Calculated properties

crystal & symmetry & theory & result & experiment \\
\hline
Zn3Mg3TeS2Se3 & P31m, trigonal & GGA-PBE & elastic stiffness constant C13 32.23 GPa; elastic stiffness constant C33 91.12 GPa; elastic stiffness constant C44 16.57 GPa; Hill-averaged Poisson ratio 0.326; polycrystalline P-wave velocity 4.467 km/s; aggregate shear-wave velocity VS 2.269 km/s & - \\
BAlAsSb & R3m & GGA-PBEsol & elastic stiffness constant C13 37.05 GPa; elastic stiffness constant C33 190.4 GPa; elastic stiffness constant C44 42.93 GPa; Hill-averaged Poisson ratio 0.234; HV (empirical estimate) 8.068 GPa; polycrystalline P-wave velocity 5.707 km/s & - \\
HfGeO4 & I-4m2, tetragonal & GGA-PBE & elastic stiffness constant C13 132.0 GPa; elastic stiffness constant C33 250.7 GPa; elastic stiffness constant C44 46.61 GPa; Hill-averaged Poisson ratio 0.348; polycrystalline P-wave velocity 6.105 km/s; aggregate shear-wave velocity VS 2.947 km/s & - \\
InScN2 & P-4m2 & GGA-PBE & elastic stiffness constant C13 108.3 GPa; elastic stiffness constant C33 153.1 GPa; elastic stiffness constant C44 59.40 GPa & - \\
YGaO3 & P63/mmc & GGA-PBEsol & elastic stiffness constant C13 145.6 GPa; elastic stiffness constant C33 262.5 GPa; elastic stiffness constant C44 99.50 GPa; Hill-averaged Poisson ratio 0.316; polycrystalline P-wave velocity 7.166 km/s; aggregate shear-wave velocity VS 3.716 km/s & - \\
GeBi2Te4 & R-3m, rhombohedral & LDA & elastic stiffness constant C13 27.43 GPa; elastic stiffness constant C33 52.16 GPa; elastic stiffness constant C44 35.48 GPa & - \\
CdPtS2 & P4/mmm, tetragonal & GGA-PBE & elastic stiffness constant C13 44.94 GPa; elastic stiffness constant C33 201.9 GPa; elastic stiffness constant C44 20.41 GPa; Hill-averaged Poisson ratio 0.337; polycrystalline P-wave velocity 4.227 km/s; aggregate shear-wave velocity VS 2.098 km/s & - \\
ZrSi4C5 & I-4 & GGA-PBEsol & elastic stiffness constant C13 152.0 GPa; elastic stiffness constant C33 310.4 GPa; elastic stiffness constant C44 124.4 GPa; Hill-averaged Poisson ratio 0.288; polycrystalline P-wave velocity 9.271 km/s; aggregate shear-wave velocity VS 5.055 km/s & - \\
WZ InP & - & GGA-PBE & elastic stiffness constant C13 30.77 GPa; elastic stiffness constant C33 119.2 GPa; elastic stiffness constant C44 25.80 GPa; Hill-averaged Poisson ratio 0.279; HV (empirical estimate) 4.654 GPa; polycrystalline P-wave velocity 4.686 km/s & InP (F-43m): Poisson's ratio = 0.36, Knoop hardness = 4.51 GPa, longitudinal speed of sound = 4.99 km/s \\
B4N3P & P-6m2, hexagonal & PBE+D3(BJ) & elastic stiffness constant C13 -0.82 GPa; elastic stiffness constant C33 27.32 GPa; elastic stiffness constant C44 6.88 GPa & - \\
YSc2Al2N5 & R-3m & GGA-PBEsol & elastic stiffness constant C13 97.40 GPa; elastic stiffness constant C33 458.6 GPa; elastic stiffness constant C44 128.8 GPa; Hill-averaged Poisson ratio 0.240; polycrystalline P-wave velocity 9.110 km/s; aggregate shear-wave velocity VS 5.329 km/s & - \\
Sc2LaS4I & P4/mmm, tetragonal & GGA-PBEsol & elastic stiffness constant C13 34.11 GPa; elastic stiffness constant C33 71.57 GPa; elastic stiffness constant C44 6.01 GPa; Hill-averaged Poisson ratio 0.377; polycrystalline P-wave velocity 4.668 km/s; aggregate shear-wave velocity VS 2.075 km/s & - \\